trigonal Cd2ZnSTe2 in P3m1, No. 156 | MACE-MPA-0+D3(BJ) (machine-learned potential) | heat of formation: -0.37 eV/atom
BAs in P-6m2 | rev-vdW-DF2 | calculated E_g^dir: 0.669 eV; vs experiment: BAs (zinc blende, F-43m): smallest direct gap 4.12 eV (300 K, spectroscopic ellipsometry)
orthorhombic TiCoSi in Pnma, No. 62, fixed VCoSi cell | DFT-PBEsol | average nearest-neighbor distance: 2.310 Å | Ti-site bond length averaged over the 15 nearest neighbours: 2.748 Å
InGa2As2Sb in Imm2 | DFT-PBEsol | heat of formation: -0.18 eV/atom
rhombohedral Ni3Au3Sn2 in R-3m, No. 166 | DFT-r2SCAN | heat of formation: 0.00 eV/atom
monoclinic SnGeSi2O8 in C2, No. 5, biaxial ε_∥ = -1.5%, (001) plane | DFT-PBE | calculated E_g^dir: 3.339 eV
orthorhombic FeCoPtNi in Pmmm, No. 47 | DFT-PBEsol | magnetization M: 1.39 μ_B/atom; vs experiment: Fe0.25Co0.25Ni0.25Pt0.25 (alloy, Fm-3m): saturation moment per atom 1.464 μB (magnetization isotherm at 50 K)
trigonal TiSiC2 in P3m1, No. 156 | DFT (LDA) (remark: doubtful) | static ε_r: 19.8